Calculated properties

MgNi3B2 [P6222] was studied in a learned potential, Reuss's bound at 300 K, on a structure that the potential relaxed and DFT didn't, where its Reuss bulk modulus at 300 K by a learned potential equals 188.3 GPa.

NaCu2S2 [P-3m1] was studied in DFT-r2SCAN, where its spin polarisation of the current, negative for the minority spin equals 0.0 %.

Within r2SCAN+rVV10, Lu4Nb3O12(AsO4) [P-4] is found to have a magnetic moment of 0.00 μB per atom.

Within DFT-r2SCAN, BePdS2 [P42/mmc] (temperature: 300) is found to have a share of the heat-carrying phonons' scattering that is by four-phonon collisions at 300 K by the Boltzmann equation in r2SCAN of 6 % and a free path beyond which half of the heat is carried at 300 K by the Boltzmann equation in r2SCAN of 145.8 nm.

Within DFT-r2SCAN, InTaS2 [P63/mmc] is found to have a magnetic moment of 0.00 μB per atom.

Within DFT-r2SCAN, Sc3Zr2S4 [P-3m1] is found to have a formation energy of -1.80 eV per atom.

BaAu2Si2 [I4/mmm] was studied in DFT-PBEsol, where its volume equals 20.6 Å³ per atom.

Within DFT-r2SCAN, In(SH)S [Pmn21] is found to have a hydrostatic piezoelectric coefficient of 24.8 pC/N, a least principal strain coefficient in a field along the polar axis of -8.3 pC/N, a largest piezoelectric shear coefficient of 51.2 pC/N and a largest coupling of a shear thickness vibration of 26.6 %.

NaHTe [R3m] was studied in rev-vdW-DF2, where its magnetic moment equals 0.00 μB per atom.

Within r2SCAN+rVV10, Y2B3C2 [Cmmm] is found to have a width of the hyperbolic range of photon energy of 0.00 eV, a chroma C* of 7, a lightness L* of 63, a redness a* of 6, a yellowness b* of 4 and a least plasma energy over polarisations of 4.13 eV.

Within DFT-r2SCAN, Tl4V2O7 [P-3m1] is found to have a density of 7.21 g/cm³, an energy above competing phases of -18 meV/atom and a cohesive energy of 4.76 eV/atom. In experiments on Tl4V2O7 (phase not stated), the density is 8.21 g/cm³ (292 K).

Within optB86b-vdW, Cs2SnI6 [Fm-3m] is found to have a formation energy of -0.96 eV per atom.

K2ScReO6 [R-3m] was studied in DFT-r2SCAN, where its volume equals 14.0 Å³ per atom.

phenakite-type Li2BeF4 was studied in DFT-r2SCAN, where its volume equals 10.7 Å³ per atom. Measurements on it find a volume of 10.82 Å³/atom (diffraction).

Sr19V12O49 [P3] (no spin) was studied in DFT-r2SCAN, where its formation energy equals -3.08 eV per atom.

LiMgRh3Zn [P-6] was studied in DFT-PBEsol, where its resistivity at 300 K of a square wire 8 nm wide equals 24.3 μΩ cm.

YZr2 [P6/mmm] was studied in DFT-r2SCAN, where its volume equals 25.7 Å³ per atom.

PtIrTe3 [R-3m] was studied in r2SCAN+rVV10, from the Fermi surface, where its mean plasma frequency equals 4.52 eV.

Within Boltzmann equation in PET-MAD (on a structure that the potential relaxed and DFT didn't), NaCaBi [Pnma] (temperature: 300) is found to have a free path beyond which half of the heat is carried at 300 K by the Boltzmann equation in a learned potential of 36.6 nm.

Ca4Ge3Si2O14 [P321] was studied in DFT-r2SCAN (remark: without LO-TO splitting), where its highest zone-center phonon equals 1016 cm⁻¹.

Within r2SCAN+rVV10, OsO2F [Imma] is found to have a width of the clear window above the lowest plasmon of 0.01 eV, a width of the hyperbolic range of photon energy of 2.64 eV, a chroma C* of 12, a lightness L* of 83, a redness a* of -3 and a yellowness b* of 11.

Ca3C3S [P21] was studied in DFT-r2SCAN, where its volume equals 17.1 Å³ per atom.

NaSb(PO4)2 [C2/m] was studied in DFT-r2SCAN, where its magnetic moment equals 0.00 μB per atom.

Cs3BiBr6 [P42/m] was studied in DFT-r2SCAN (remark: without LO-TO splitting), where its highest zone-center phonon equals 155 cm⁻¹.

Within r2SCAN+rVV10, AgBaTeF [P4/nmm] is found to have a calculated Kane energy of the transition across the least direct gap of 3.17 eV.

RaSrHf2O6 [Cmcm] was studied in DFT-PBEsol (remark: without LO-TO splitting), where its highest zone-center phonon equals 800 cm⁻¹.

CaPt6B4 [P-3m1] was studied in r2SCAN+rVV10, where its share of sunlight that a flat surface absorbs equals 47 %, its plasmonic quality −ε1/ε2 at 633 nm equals 0.39, its reflectance at 633 nm equals 52 % and its contrast of the reflectance between polarisations at 633 nm equals 36 points.

Within r2SCAN, for the best-conducting or the mean polarisation, YNiP [P63/mmc] is found to have an energy of the lowest plasmon for the best-conducting or the mean polarisation of 17.04 eV.

RbClO2 [Cmcm] was studied in DFT-r2SCAN, where its calculated least direct gap equals 3.42 eV.

Os4B4H [P-3m1] was studied in DFT-r2SCAN, where its depth of absorption at 30.4 nm by TDDFT equals 22.1 nm, its depth of absorption at 58.4 nm by TDDFT equals 4.6 nm, its reflectance at 30.4 nm by TDDFT equals 1.74 % and its reflectance at 58.4 nm by TDDFT equals 41.9 %.

Within Boltzmann equation in PET-MAD, on a structure that the potential relaxed and DFT didn't, In6MoO12 [R-3] (temperature: 300) is found to have a share of the lattice thermal conductivity that is tunnelling between modes at 300 K by the Boltzmann equation in a learned potential of 40 %, a share of the heat-carrying phonons' scattering that is by four-phonon collisions at 300 K by the Boltzmann equation in a learned potential of 6 % and a free path beyond which half of the heat is carried at 300 K by the Boltzmann equation in a learned potential of 7.5 nm.

Li2CeCu2Ge2 [R-3m] was studied in the learned potential PET-OMATPES, at its own relaxed structure and not DFT's, where its volume in a learned potential, at its own relaxed structure equals 17.13 Å³ per atom, its formation energy in a learned potential, at its own relaxed structures equals -0.483 eV per atom and its energy above rivals in a learned potential, at its own relaxed structures equals 20 meV per atom.